1. TiZr<sub>2</sub>HfS<sub>8</sub>, 2D form: r2SCAN meta-GGA ionization potential 6.6 eV
2. Hg2SiTe4 (space group I-42m), (101) surface, 5.6 Å film: HSE06 hybrid DFT ionization potential 5.8 eV
3. CdHg2Zn2Se5 (space group I-4m2), (100) surface, 8.3 Å film: r2SCAN meta-GGA ionization potential 5.6 eV
4. BaTiS4 (space group C2/c), (001) surface, 11.1 Å film: HSE12 ionization potential 6.0 eV
5. Hf3TiS5Se3, neutral Hf vacancy (site 2 of 3) in a sheet, 36-atom cell: r2SCAN meta-GGA (remark: doubtful) ionization potential 6.2 eV
6. corundum-type gallium oxide(0001) surface, t<sub>film</sub> = 9.0 Å: DFT-LDA ionization potential 7.2 eV
7. Al<sub>3</sub>InAs<sub>2</sub>Sb<sub>2</sub>(11-20) surface (space group R3m), t<sub>film</sub> = 4.3 Å: DFT (PBEsol) ionization potential 5.3 eV
8. ZnCsAs(010) surface (space group C2/m), t<sub>film</sub> = 8.3 Å: TM ionization potential 2.5 eV
9. PdCs<sub>2</sub>I<sub>2</sub>Cl<sub>4</sub>(100) surface (space group I4/mmm), t<sub>film</sub> = 8.0 Å: HISS ionization potential 7.4 eV
10. RbMgMnCl6 (space group C2), (100) surface, 9.8 Å film: HSEsol ionization potential 7.9 eV
11. Pb<sub>4</sub>GeTe<sub>5</sub>(110) surface (space group I4), t<sub>film</sub> = 14.2 Å: HISS ionization potential 5.0 eV
12. Zn<sub>3</sub>Se<sub>2</sub>Te(100) surface (space group I-4m2), t<sub>film</sub> = 6.1 Å: r2SCAN+SOC ionization potential 5.5 eV
13. sphalerite zinc telluride(110) surface, t<sub>film</sub> = 8.6 Å: r2SCAN meta-GGA ionization potential 5.5 eV [observed: ionisation energy 5.76 eV ((110) face)]
14. AlLiP<sub>2</sub>S<sub>6</sub>, Te-for-P substitution (TeP) in a sheet, on 1 of 8 sublattice sites: HSE06 hybrid DFT ionization potential 6.2 eV
15. Au2BrI (space group P42cm), sheet, 1 layer: HISS (remark: doubtful) ionization potential 5.7 eV
16. CaK<sub>2</sub>Br<sub>4</sub>(100) surface (space group C2/m), t<sub>film</sub> = 12.2 Å: DFT (PBEsol) ionization potential 6.1 eV